Simulation summary

We ran r²SCAN+rVV10 on Ti2TaV3C4 (space group P-3m1) (at 16 GPa) and found that its near-Fermi-level density of states (DOS, window half-width ≈ 0.2 eV) is 0.421 states/eV per atom, its spin polarization P close to the Fermi level is 10.45 % and its largest atomic spin magnetic moment is 0.704 Bohr magnetons.
We ran PBEsol+DMFT on Fe2AgGa3 (space group P4/mmm, #123) (constrained to the Fe2AgAl3 lattice) and found that its long-time d-shell moment in the paramagnet (maximum over sites) is 0.518 Bohr magnetons, its maximum equal-time d-shell moment is 1.765 Bohr magnetons and its quasiparticle mass renormalisation is 1.642.
When GaAl4N5 (space group I-4, #82) (ε_[110] = +3%, uniaxial) is calculated with DFT (PBEsol) (remark: without LO-TO splitting), the top zone-centre optical mode is 710 cm⁻¹.
We ran r2SCAN meta-GGA on Re3Fe3Ga2 (space group Pmmm) (on the lattice of Mn3Fe3Ga2) and found that its near-Fermi-level density of states (DOS, window half-width ≈ 0.2 eV) is 0.679 states/eV per atom, its spin polarization P close to the Fermi level is 12.02 % and its largest atomic spin magnetic moment is 2.428 Bohr magnetons.
We ran DFT-LDA on Mn4Co3Pd (space group P4/mmm, #123) (remark: doubtful: it relaxed to a cell whose proportions differ from the given one's by over 8%) and found that its lowest ω_opt(Γ) (< 0 if imaginary) is 84.92 cm⁻¹.
We ran r2SCAN meta-GGA on TiCo2Zn3 (space group Cmmm, #65) and found that its magnetic moment per atom is 0.40 μB per atom.
When Co4NiSi5 (space group P4/m, #83) is calculated with r2SCAN meta-GGA, the magnetic moment per atom is 0.15 μB per atom.
We ran DFT (PBEsol) on Rb2CuVCl6 (space group P-3m1, #164) and found that its formation energy is -1.46 eV atom⁻¹.
When Mn2B (space group I4/mcm, #140) (uniaxial [100] strain of +3%, laterally clamped) is calculated with PET-OMAD-S (machine-learned potential), the E_strain is 11.48 meV atom⁻¹ and the uniaxial stress σ (positive in tension) is 13.99 GPa.
When TaReTe4 (space group Pmmn, #59) is calculated with rev-vdW-DF2, the average electron effective mass is 0.94 mₑ.
When 2H-MoSSe is calculated with r²SCAN+rVV10, the formation energy is -0.64 eV atom⁻¹.
We ran r2SCAN meta-GGA on double perovskite Sr2NiWO6 (space group I4/m, #87) and found that its D_calc is 6.948 g cm⁻³, its nearest-neighbor distance averaged over all atoms is 2.073 Å, its unit-cell parameter a is 5.556 Å, its c is 7.956 Å and its average distance from the Ni site to its 4 nearest neighbors is 2.043 Å. Experimentally, Sr2NiWO6 (I4/m) has a = 5.557, c = 7.913 Å (diffraction). Experimentally, Sr2NiWO6 (tetragonal double perovskite, I4/m) has a density of 6.97 g/cm³ (powder, nanostructure, 292 K, X-ray density, nanocrystalline, 49 nm crystallites, XRD Rietveld refinement).